DFT results

With PBEsol, we obtain for monoclinic Sn2Sb2SeTe4(010) (space group Cm) (film thickness 9.1 Å) a surface energy of 0.26 J/m2.
Experiment gives Sr2ZnMoO6 (I4/m) a band gap of 2.7 eV (powder, diffuse reflectance). With PBE, we obtain for tetragonal Sr2ZnMoO6 a calculated largest energy gap near the Fermi level of 2.210 eV and a calculated energy gap between occupied and unoccupied states of 2.210 eV.
Calculations on the neutral Te vacancy (site 2 of 2) in monoclinic Mo4S3Se3Te2 (space group Pm) (vs. pure elements, 24 atoms/cell) with optB86b-vdW (remark: doubtful: it includes the strain energy of another functional's geometry) yield a ΔE_f of 1.54 eV.
With rev-vdW-DF2, we obtain for monoclinic SnGeBi4Te8 (space group C2/m) a cell volume per atom of 33.3 Å³ per atom.